{"compound": "MoReTe4", "space_group": "P-6m2", "method": "DFT (LDA)", "magnetic moment per atom [Bohr magnetons per atom]": 0.00}
{"compound": "selenium (Se)", "space_group": "P3121", "system": "under an applied pressure of 1 GPa", "method": "DFT-HSE06", "remark": "doubtful: it includes the strain energy of another functional's geometry", "enthalpy difference with respect to the P3221 structure [meV per atom]": -0.230}
{"compound": "CuRuCoNi", "space_group": "F-43m", "method": "vdW-DF-cx", "DOS near EF (about ±0.2 eV) [states/eV per atom]": 1.550, "mean carrier speed at the Fermi energy [10⁵ m/s]": 1.364, "spin polarisation of the electronic states near the Fermi level [%]": -22.41, "maximum local spin moment [μB]": 1.810}
{"compound": "ZnGeSi2N4", "space_group": "I-4", "method": "DFT-PBE", "mean atomic volume [Å3/atom]": 11.6}
{"compound": "Ti3CoPd2Ge3", "space_group": "Amm2", "method": "DFT-PBE", "DOS near EF (about ±0.2 eV) [states/eV per atom]": 0.778}
{"compound": "strontium titanate (SrTiO3)", "space_group": "P4mm", "method": "rigid-ion Morse (force field)", "relative energy vs. the R3m polymorph [meV per atom]": 0.00}
{"compound": "RuIr3O8", "space_group": "R-3", "method": "SevenNet-0 (machine-learned potential)", "lowest ω_opt(Γ) (< 0 if imaginary) [cm⁻¹]": 103.3}
{"compound": "Pb5Ga3", "space_group": "Pmmm", "method": "revTPSS", "DOS near EF (about ±0.2 eV) [states/eV per atom]": 0.472}
{"compound": "TiTaC2", "space_group": "P2/m", "method": "DFT (LDA)", "enthalpy of formation [eV/atom]": -0.92}
{"compound": "InCr3O4Cl4", "system": "sheet", "method": "DFT-HSE06", "remark": "doubtful", "E_vac − E_VBM [eV]": 7.41}
{"compound": "NbTa2Ge2Si4", "space_group": "C2", "method": "MACE-MPA-0 (machine-learned potential)", "enthalpy of formation [eV/atom]": -0.41}
{"compound": "InScAl2O6", "space_group": "P21/c", "system": "+0.5% biaxial strain in the (001) plane", "method": "PET-MAD-S 1.6 (machine-learned potential)", "mean atomic volume [Å3/atom]": 10.9}
{"compound": "Li3Fe3OF7", "space_group": "Cc", "method": "DFT-r2SCAN", "magnetic moment per atom [Bohr magnetons per atom]": 0.00}
{"compound": "Al2PCl2Br", "space_group": "P2/m", "system": "+4.5% shear strain between [001] and [010]", "method": "PBE+D3(BJ)", "one-third of the trace of the high-frequency dielectric tensor": 3.861}
{"compound": "Ti2ZrWSi4", "space_group": "Pm", "method": "r²SCAN+rVV10", "remark": "doubtful: it includes the strain energy of another functional's geometry", "enthalpy of formation [eV/atom]": -0.60}
{"compound": "MoSTe", "system": "freestanding sheet, +1% uniaxial strain along the shortest lattice vector", "method": "DFT-PBE", "mean nearest-neighbor separation [angstrom]": 2.533, "thickness d from the bottommost to the topmost atom [angstrom]": 3.374, "shortest Mo nearest-neighbour distance [angstrom]": 2.436, "longest Mo–X distance (X = first-shell neighbor) [angstrom]": 2.734, "transverse in-plane strain ε_trans [%]": -0.221}
{"compound": "BaAlPO3F2", "space_group": "P-62c", "method": "revPBE", "remark": "doubtful: it includes the strain energy of another functional's geometry", "enthalpy of formation [eV/atom]": -2.30}
{"compound": "InGa2Al2P5", "space_group": "R3m", "system": "(11-20) biaxial strain, ε = -1.5%", "method": "SCAN", "calculated electronic band gap [eV]": 1.26}
{"compound": "DyCr2BP", "space_group": "Cmcm", "method": "DFT-PBE", "a [angstrom]": 3.767, "cell length b [angstrom]": 10.45, "unit-cell edge length c [angstrom]": 7.116}
{"compound": "Suzuki phase Li6MgF8", "system": "(110) biaxial strain, ε = -2%", "method": "DFT-PBEsol", "crystal density [g/cm³]": 2.741, "mean nearest-neighbor separation [angstrom]": 1.968, "shortest F nearest-neighbour distance [angstrom]": 1.930, "longest F–X distance (X = first-shell neighbor) [angstrom]": 2.051, "strain component in the direction normal to (110) [%]": 1.102}
{"compound": "rutile germanium dioxide", "experimental value": "band gap 4.68 eV (rutile, 10 K, optical absorption)", "method": "GW (G0W0@PBEsol)", "calculated minimum direct band gap [eV]": 3.669}
{"compound": "strontium hafnate (SrHfO3)", "space_group": "Pnma", "experimental value": "a = 5.765, b = 8.134, c = 5.752 Å (powder, neutron diffraction, on the paper's own axes), density 7.6 g/cm³ (orthorhombic perovskite)", "method": "DFT-PBEsol", "a [angstrom]": 5.780, "cell length b [angstrom]": 8.127, "unit-cell edge length c [angstrom]": 5.739, "crystal density [g/cm³]": 7.740, "mean nearest-neighbor separation [angstrom]": 2.162, "shortest O nearest-neighbour distance [angstrom]": 2.077}
{"compound": "SrCaTi2O6", "space_group": "I4mm", "method": "SevenNet-0 (machine-learned potential)", "enthalpy of formation [eV/atom]": -3.16}
{"compound": "Al2PAs", "space_group": "P3m1", "method": "GW (G0W0@PBE)", "calculated electronic band gap [eV]": 2.02}
{"compound": "Zr3TaTi4Si8", "space_group": "Pmm2", "method": "MACE-MPA-0 (machine-learned potential)", "enthalpy of formation [eV/atom]": -0.50}
{"compound": "WMoCo6", "space_group": "P-6m2", "system": "under biaxial strain of +1% in the (0001) plane, other dimensions fixed", "method": "DFT (LDA)", "magnetic moment per atom [Bohr magnetons per atom]": 0.12}
{"compound": "dhcp Al", "space_group": "P63/mmc", "method": "MEAM (force field)", "remark": "without LO-TO splitting", "highest-frequency Γ mode without LO–TO splitting [cm⁻¹]": 307}
{"compound": "CaTaCo5Ni5", "space_group": "Cmm2", "method": "DFT (LDA)", "mean atomic volume [Å3/atom]": 12.0}
{"compound": "AuInCr4Se8", "space_group": "F-43m", "method": "revPBE", "maximum local spin moment [μB]": 2.777}
{"compound": "wurtzite aluminum arsenide", "system": "(10-10) biaxial strain, ε = -1%", "method": "AM05", "E_strained − E_unstrained [meV per atom]": 2.094, "average of the two in-plane principal stresses (tension taken as positive) [GPa]": -1.458}
{"compound": "AuAg3In2", "space_group": "P-6m2", "method": "DFT-PBE", "DOS near EF (about ±0.2 eV) [states/eV per atom]": 0.227}
{"compound": "Mo2SSe3", "system": "freestanding sheet, +0.75% in-plane biaxial strain", "method": "GFN1-xTB (tight binding)", "E_strained − E_unstrained [meV per atom]": 1.097, "mean in-plane 2D stress (positive = tensile) [N/m]": 0.715}